{"formula": "CaSc2BC3", "sg": "Cmcm, #63", "xc": "r2SCAN", "bulk modulus B [GPa]": 119}
{"formula": "ZnGa2O4 (zinc gallate)", "sg": "P4122, #91", "experiment": "ZnGa2O4 (spinel, Fd-3m): bulk modulus = 233 GPa", "xc": "r2SCAN", "bulk modulus B [GPa]": 207}
{"formula": "Zr2SiS2", "sg": "P4/nmm, #129", "xc": "r2SCAN", "bulk modulus B [GPa]": 103}
{"formula": "TiNb3", "sg": "P2/m", "xc": "r2SCAN", "bulk modulus B [GPa]": 159}
{"formula": "K2Cd2Te3", "sg": "P41212", "xc": "r²SCAN+rVV10", "bulk modulus B [GPa]": 20}
{"formula": "Sc6ZrTe9", "sg": "P-31m, #162", "xc": "PBEsol", "bulk modulus B [GPa]": 54}
{"formula": "Li3MgZrNb3W4O24", "sg": "R3", "xc": "r2SCAN", "bulk modulus B [GPa]": 100}
{"formula": "β-arsenic telluride", "sg": "R-3m, #166", "experiment": "bulk modulus = 37 GPa (295 K, synchrotron powder XRD in a diamond anvil cell)", "xc": "r²SCAN+D4", "bulk modulus B [GPa]": 31}
{"formula": "Ti3Sn11O7", "sg": "P1, #1", "xc": "r2SCAN", "bulk modulus B [GPa]": 53}
{"formula": "ZnAl3GeN5", "sg": "P1, #1", "xc": "r2SCAN", "bulk modulus B [GPa]": 201}
{"formula": "Sc2Zn2O", "sg": "Fd-3m", "xc": "r²SCAN+rVV10", "bulk modulus B [GPa]": 86}
{"formula": "Cr2Mn3As3", "sg": "I4/mmm, #139", "xc": "r2SCAN", "bulk modulus B [GPa]": 68}
{"formula": "K3NaMg2Si2O8", "sg": "Pc, #7", "xc": "r²SCAN+rVV10", "bulk modulus B [GPa]": 68}
{"formula": "LiBe2AlGe4S8Cl8", "sg": "C2, #5", "xc": "r2SCAN", "bulk modulus B [GPa]": 10}
{"formula": "Ni2B (dinickel boride)", "sg": "I4/mcm, #140", "experiment": "bulk modulus = 236.8 GPa (powder, high-pressure X-ray diffraction)", "xc": "r2SCAN", "bulk modulus B [GPa]": 277}
{"formula": "Ba5AgV3O12", "sg": "P63/m, #176", "xc": "r²SCAN+U", "bulk modulus B [GPa]": 57}
{"formula": "KTlTe", "sg": "Pnma, #62", "xc": "r²SCAN+rVV10", "bulk modulus B [GPa]": 15}
{"formula": "AgInSiSe4", "sg": "I-4, #82", "xc": "r²SCAN+rVV10", "bulk modulus B [GPa]": 39}
{"formula": "Zr2CuSb3", "sg": "P-4m2", "xc": "r2SCAN", "bulk modulus B [GPa]": 98}
{"formula": "ZrTaC2", "sg": "R-3m, #166", "xc": "r2SCAN", "bulk modulus B [GPa]": 284}
{"formula": "MgZn3S4", "sg": "P-43m", "xc": "r2SCAN", "bulk modulus B [GPa]": 73}
{"formula": "ZnIn2SnP4", "sg": "I-42m, #121", "xc": "r²SCAN+rVV10", "bulk modulus B [GPa]": 73}
{"formula": "Ca3YO4", "sg": "I4/mmm, #139", "xc": "r2SCAN", "bulk modulus B [GPa]": 128}
{"formula": "Be2GeSiN4", "sg": "I-4, #82", "xc": "r2SCAN", "bulk modulus B [GPa]": 223}